Simulation summary

Compound; Symmetry; Method; Clamped-ion permittivity ε∞ computed with the r2SCAN functional; experiment
RbIO3; R3m; DFT-r2SCAN; 3.31; -
monoclinic TaLaRa2O6; C2/m, no. 12; DFT-r2SCAN; 4.34; -
tetragonal SnCdGeS4; I-4, no. 82; DFT-r2SCAN; 8.57; -
orthorhombic TeO2; Pna2_1, no. 33; DFT-r2SCAN; 4.77; TeO2 (alpha, tetragonal paratellurite, P41212): electronic permittivity 5.38 (single crystal, along c, 300 K, FT-IR reflectance)
monoclinic InTlCl2; P2_1/m, no. 11; DFT-r2SCAN; 5.41; -
rhombohedral YLiSe2; R3m, no. 160; DFT-r2SCAN; 5.47; -
CsRbO; R3m; DFT-r2SCAN; 3.74; -
hexagonal Ca6La6O27B8; P-62m, no. 189; DFT-r2SCAN; 3.46; -